Simulation summary

formula	space group	theory	remark	V/N [Å³/atom]	observed
Mn3Cr3Fe5Si5	R3m	DFT (PBEsol)	doubtful	10.8	-
Co6Ge2Si	P-62m	HSE06 hybrid DFT	doubtful: the cell isn't fully relaxed	12.6	-
BaMoO$_{6}$W	P312, #149	PET-OMat-S (machine-learned potential)	-	16.2	-
AuCoS$_{2}$	R$\bar{3}$m, #166	SevenNet-0 (machine-learned potential)	-	17.7	-
ordered Sc$_{2}$Te$_{0.5}$Se$_{2.5}$	C2, #5	r2SCAN meta-GGA	-	25.4	-
Ga$_{3}$SiV$_{2}$	Fdd2, #43	r2SCAN meta-GGA	-	16.2	-
ordered ScHf$_{0.5}$Zr$_{1.5}$Zn$_{3}$	I4mm, #107	r2SCAN meta-GGA	-	18.2	-
Nb$_{3}$Pd	Cmmm, #65	DFT (PBEsol)	-	16.7	-
CaCu$_{6}$Ge$_{2}$	P4/mmm, #123	r2SCAN meta-GGA	-	14.7	-
Pd6MgIn	Cmmm	vdW-DF3-opt2	-	15.7	-
MoNi$_{5}$	P$\bar{6}$2m, #189	r2SCAN+rVV10	-	11.1	-
antifluorite dimagnesium germanide	-	DFT (PBEsol)	-	21.4	-
MoSe$_{2}$Te$_{2}$Ti	C2/m, #12	rev-vdW-DF2	-	23.6	-
LiTiIrSn	F-43m	DFT (PBEsol)	-	15.2	-
ordered Mg$_{0.75}$Hg$_{0.25}$Te	P$\bar{4}$3m, #215	r2SCAN meta-GGA	-	34.1	-
ordered TaSe$_{1.75}$S$_{0.25}$	Pm, #6	rev-vdW-DF2	-	21.5	-
AlPt$_{6}$Zn$_{8}$	R$\bar{3}$, #148	r2SCAN+rVV10	-	15.8	-
Ru2PtAg	R3m	DFT (PBEsol)	-	14.6	-
Mn$_{2}$O$_{8}$SnSr$_{2}$	C2/m, #12	r2SCAN meta-GGA	-	13.3	-
BaGeP$_{2}$	I$\bar{4}$2d, #122	DFT (PBEsol)	-	25.3	-
CaO$_{6}$RuSr$_{2}$	Fm$\bar{3}$m, #225	r2SCAN+D3(BJ)	not the ground state	13.6	-
NbPtS$_{8}$Sn$_{2}$	P2/m, #10	r2SCAN+D3(BJ)+SOC	-	21.7	-
NaLiTaNbTe4	C2/m	DFT (PBEsol)	-	23.3	-
F$_{2}$OSb$_{2}$Sr$_{2}$Zr$_{2}$	I4/mmm, #139	DFT (PBEsol)	-	20.9	-
C$_{3}$Ge$_{5}$	I$\bar{4}$2m, #121	rev-vdW-DF2	-	14.8	-
Ba3GeO	Pnma	MACE-MPA-0 (machine-learned potential)	-	32.0	-
Ag$_{2}$O$_{4}$PdPt	P2/m, #10	r2SCAN-L	-	13.6	-
CoMn$_{3}$	Fm$\bar{3}$m, #225	PET-OMat-S (machine-learned potential)	-	11.9	-
Al$_{8}$Au$_{2}$CaCu$_{2}$	C2/m, #12	r2SCAN meta-GGA	-	16.2	-
ordered In$_{0.2}$Al$_{0.8}$Sb	Imm2, #44	DFT-LDA	-	29.2	-
Au$_{3}$Sn$_{3}$Sr	Pmmn, #59	SevenNet-0 (machine-learned potential)	doubtful: it relaxed to a cell whose proportions differ from the given one's by over 8%	25.2	-
trimanganese silicide (Mn$_{3}$Si)	Pmmn, #59	DFT (PBEsol)	doubtful	10.9	Mn3Si (Fm-3m): volume 11.71 Å³/atom (diffraction)